NdCuGa3 (I4mm): theory against experiment

### Lattice constant c
| source | value | notes |
|---|---|---|
| DFT (PBEsol) | 10.36 Å | calculated |
| experiment | 10.415 Å | 293 K, diffraction |
| experiment | 10.409 Å | 200 K, diffraction |

### Volume
| source | value | notes |
|---|---|---|
| r2SCAN meta-GGA | 18.37 Å³/atom | calculated |
| SevenNet-0 (machine-learned potential) | 18.99 Å³/atom | calculated |
| HSE06 hybrid DFT | 18.57 Å³/atom | calculated |
| rMS-RPBEl | 18.67 Å³/atom | calculated |
| HSE12 | 18.51 Å³/atom | calculated |
| DFT (PBEsol) | 18.06 Å³/atom | calculated |
| MACE-MPA-0 (machine-learned potential) | 18.86 Å³/atom | calculated |
| LDA+U | 17.35 Å³/atom | calculated |
| experiment | 18.29 Å³/atom | 200 K, diffraction |

### Lattice constant a
| source | value | notes |
|---|---|---|
| DFT (PBEsol) | 4.175 Å | calculated |
| experiment | 4.202 Å | 293 K, diffraction |
| experiment | 4.191 Å | 200 K, diffraction |